DFT (PBEsol) gives the (1 1 0) MnP-type PdSi surface [Pnma] (5.8 Å thick film) a work function of 4.77 eV. r²SCAN+D3(BJ)-ATM predicts that a substitutional indium impurity at the vanadium site in L12 Pd3V (substituted fraction x = 1/8) (remark: doubtful) has a net spin moment of the cell of 9.973 μB. r²SCAN+rVV10 predicts that a substitutional lithium impurity at the silver site in chalcopyrite GaAgTe2 (substituted fraction x = 1/8) has a substitution energy of -1.67 eV. DFT (PBEsol) gives a neutral germanium monovacancy (site 6 of 6) in SnSi6CGe6 [P1] (28 atoms/cell) (remark: doubtful: it relaxed to a cell whose proportions differ from the given one's by over 8%) a density of states within about 0.4 eV of the Fermi level of 0.211 states/eV per atom. r²SCAN+rVV10 predicts that a neutral aluminum monovacancy in AlNiRu2Ti2 [P3m1] (36 atoms/cell) has a density of states within about 0.4 eV of the Fermi level of 0.615 states/eV per atom. HLE17 predicts that a substitutional platinum impurity at the aluminum site in delafossite AlCuO2 [R-3m] (substituted fraction x = 1/16) has a net spin moment of the cell of 0.995 μB and a largest spin moment on one atom of 0.597 μB. OFR2 gives neutral hydrogen at an interstitial site in Ga12Mg [Im-3] (Mg-rich environment, 26 atoms per supercell) (remark: doubtful: it includes the strain energy of another functional's geometry) a formation energy of 0.85 eV. DFT (r2SCAN) predicts that a neutral nitrogen monovacancy (site 4 of 4) in Nb2Ta3CN4 [P3m1] (40 atoms/cell) has a mean outward shift of the defect site's first shell of neighbours of 0.022 Å and a largest shift of a host atom of 0.025 Å. hybrid DFT (HSE06) predicts that neutral hydrogen at an interstitial site in Cr2MnSe4 [P-1] (relative to the pure elements, supercell of 28 atoms) (remark: doubtful: it includes the strain energy of another functional's geometry) has a formation energy of 2.09 eV. r²SCANh gives a substitutional aluminum impurity at the cadmium site in Cr2CdS4 [I41/amd] (substituted fraction x = 1/4) (remark: doubtful: the moment doesn't fit the electron count, so bands are partly filled on this k-mesh) a calculated widest gap near the Fermi level of 1.415 eV, a calculated gap between filled and empty levels of 0.000 eV, a net spin moment of the cell of 24.5 μB and a largest spin moment on one atom of 3.187 μB. Experimentally, undoped Cr2CdS4 (Fd-3m) has an optical gap of 1.57 eV (optical absorption edge at room temperature). SevenNet-l3i5 (machine-learned potential) gives V2TiSi6 [C222] a volume of 13.2 Å³ per atom. PBEsol+DMFT gives neutral manganese on the bismuth site (site 2 of 2) in Bi2MnGeS6 [R3] (30 atoms/cell) (remark: not the ground state; doubtful: the cells may differ in a second way, such as a distortion that only some of them made, so their differences needn't come from the stated change) a largest lasting moment of a d shell in the paramagnet of 4.684 μB and a largest instantaneous moment of a d shell of 4.718 μB.